DFT results

Task: estimate the GGA-PBE result for alpha-ZrSi (Pnma) (under -0.75% of biaxial strain in the (010) plane).
Answer: density of states within about 0.4 eV of the Fermi level 0.318 states/eV per atom

Task: estimate the PW91 result for a neutral oxygen vacancy defect in rutile-type CrO2 (24-atom cell).
Answer: density of states within about 0.4 eV of the Fermi level 0.320 states/eV per atom, spin polarisation near the Fermi level 99.22 %, net spin moment of the cell 18 μB and largest spin moment on one atom 2.273 μB

Task: estimate the GGA-PBEsol result for Ba (Im-3m).
Answer: density of states within about 0.4 eV of the Fermi level 1.395 states/eV per atom, shear modulus (Hill average) 6.34 GPa, Young's modulus (Hill average) 15.55 GPa, elastic constant C11 12.99 GPa, elastic constant C12 7.73 GPa and elastic constant C44 11.26 GPa
In experiments on it, the shear modulus is 4.9 GPa (bcc), the Young's modulus is 12.65 GPa (bcc), the C11 is 12.6 GPa (single crystal), the C12 is 8 GPa (single crystal) and the C44 is 9.5 GPa (300 K, inelastic neutron scattering).

Task: estimate the r2SCAN meta-GGA result for WMoGeSi3 (Amm2).
Answer: density of states within about 0.4 eV of the Fermi level 0.128 states/eV per atom

Q: What does WC give for a 2D slab of Nb3SnSe2S6?
A: The density of states within about 0.4 eV of the Fermi level is 0.436 states/eV per atom.

Q: What does GGA-PBE give for a neutral W-on-Zr antisite (site 2 of 3) in Zr3WTiC5 (R3m) (30-atom cell) (remark: doubtful: the cells may differ in a second way, such as a distortion that only some of them made, so their differences needn't come from the stated change)?
A: The density of states within about 0.4 eV of the Fermi level is 0.260 states/eV per atom.

Q: What does GGA-PBE give for HfTaCN (R3m)?
A: The density of states within about 0.4 eV of the Fermi level is 0.277 states/eV per atom.

Q: What does revPBE give for TaNbC2 (P-6m2)?
A: The density of states within about 0.4 eV of the Fermi level is 0.395 states/eV per atom.